Calculated properties

formula  space group  method  longitudinal speed of sound in a polycrystal [km/s]  transverse speed of sound in a polycrystal [km/s]  elastic Debye temperature [K]  lab value
rock-salt NaBr  Fm-3m  TPSS  3.247  1.891  207.7  longitudinal speed of sound 3.33 km/s (rock salt, 300 K, Hill average of single-crystal elastic constants, ultrasonic pulse), transverse speed of sound 1.912 km/s (rock salt, 300 K, Hill average of single-crystal elastic constants, ultrasonic pulse), Debye temperature 225 K (from elastic constants at 4.2 K)
YNiSb  F-43m  SevenNet-l3i5 (machine-learned potential)  4.613  2.229  268.4  -
zinc-blende cadmium selenide  -  PBE  3.471  1.626  175.5  CdSe (P63mc): longitudinal speed of sound 3.68 km/s (polycrystal, 295 K, ultrasonic pulse-echo), transverse speed of sound 1.622 km/s (polycrystal, 295 K, ultrasonic pulse-echo), Debye temperature 180 K
Ti4Pt4SnPb3  P-43m  PBEsol  4.192  2.055  252.4  -
Al2InGa9N12  P31m  PET-OMat-S+D3(BJ) (machine-learned potential)  7.455  4.339  632.6  -
rock-salt SnTe  Fm-3m  PBE  3.548  2.118  218.5  longitudinal speed of sound 3.25 km/s (ultrasonic pulse echo), transverse speed of sound 1838 m/s, Debye temperature 150 K (rock salt, 300 K)
Ge7SnSi2  Imm2  GFN1-xTB (tight binding)  5.028  2.718  311.0  -
copper (Cu)  -  EAM (force field)  4.753  2.317  340.3  longitudinal speed of sound 4.7 km/s (mean value), transverse speed of sound 2.25 km/s (torsion wave in bar), Debye temperature 345 K (approximate)